DFT results

Crystal	Symmetry	Theory	Remark	Result	experimental value
SnBaCs2F6	R3, rhombohedral	DFT (r2SCAN)	-	density ρ 4.70 g cm⁻³; E_compound − E_competing phases 94 meV per atom; cohesive energy 4.28 eV per atom	-
FeNaPO5	P1, triclinic	r2SCAN+U	-	density ρ 3.20 g cm⁻³; E_compound − E_competing phases 84 meV per atom	-
IrNiCo2Fe4	P4mm, tetragonal	DFT (r2SCAN)	-	net spin moment 2.21 Bohr magnetons per atom	-
V2Ta6O11	P-3m1, trigonal	DFT (PBE)	-	computed bandgap 0.48 eV	-
CaNa2SiO4	P2_1/m, monoclinic	DFT (r2SCAN)	-	computed min. direct gap 4.85 eV	-
Fe2NaP2	I4/mmm, tetragonal	DFT (r2SCAN)	-	density ρ 4.53 g cm⁻³; E_compound − E_competing phases 59 meV per atom; cohesive energy 3.85 eV per atom; N(EF) 0.55 per eV per atom	-
Ga2Li2Se3S	P2_1, monoclinic	DFT (PBE)	-	formation enthalpy -0.94 eV per atom	-
Ni2MnP2	P-4m2, tetragonal	r2SCAN+rVV10	-	maximum local magnetic moment 3.35 Bohr magnetons; magnetic polarization J 0.38 T; magnitude of the spin polarisation P at the Fermi energy 30 %; E(lowest non-FM order) − E(FM) 65.5 meV per magnetic atom	-
TbCoH3	Pm-3m	DFT (PBE)	4f moments left out	maximum local magnetic moment 0.46 Bohr magnetons; magnetic polarization J 0.00 T; magnitude of the spin polarisation P at the Fermi energy 0.0 %; E(lowest non-FM order) − E(FM) -7 meV per magnetic atom	-
RbNpF6	Fm-3m	DFT (r2SCAN)	-	computed min. direct gap 1.33 eV	-
PtO2F6	P-1, triclinic	DFT (r2SCAN)	-	formation enthalpy -1.01 eV per atom	-
YTlTe2	R-3m, rhombohedral	r2SCAN+rVV10	-	net spin moment 0.00 Bohr magnetons per atom	-
NH4FeF4	I-4c2, tetragonal	DFT (r2SCAN)	-	volume per atom 9.1 Å³/atom	-
Al7CrO14H4	P2_1, monoclinic	r2SCAN+U	-	formation enthalpy -2.77 eV per atom	-
TaYSr2O6	P2_1/c, monoclinic	DFT (r2SCAN)	-	computed bandgap 4.43 eV	band gap 4.7 eV (powder, diffuse reflectance)
CrFeBi2O6	Pc, monoclinic	r2SCAN+U	-	formation enthalpy -1.69 eV per atom	-
Co2Fe2CaB4	P-4, tetragonal	DFT (r2SCAN)	-	formation enthalpy -0.29 eV per atom	-
KAuTl4Se2	I4/mcm	hybrid DFT (HSE06)	-	computed min. direct gap 0.35 eV	-
Li5PO	P21/m	r2SCAN+rVV10	-	formation enthalpy -1.27 eV per atom	-
TaMn4S8	R3m, rhombohedral	DFT (r2SCAN)	-	formation enthalpy -0.95 eV per atom	-
Ga2Er	P6/mmm, hexagonal	DFT (PBE)	-	shear modulus 46.7 GPa; elastic modulus 116 GPa	-
CmTlPb2Po4	I-4m2, tetragonal	DFT (r2SCAN)	-	maximum local magnetic moment 6.90 Bohr magnetons; magnetic polarization J 0.00 T; E(lowest non-FM order) − E(FM) -3.8 meV per magnetic atom	-
TiMoAs4	Cm	DFT (PBE)	-	density ρ 7.03 g cm⁻³; E_compound − E_competing phases -17 meV per atom; cohesive energy 4.37 eV per atom; N(EF) 0.09 per eV per atom	-
Au3MnB	Pmmn, orthorhombic	DFT (r2SCAN)	-	volume per atom 14.1 Å³/atom	-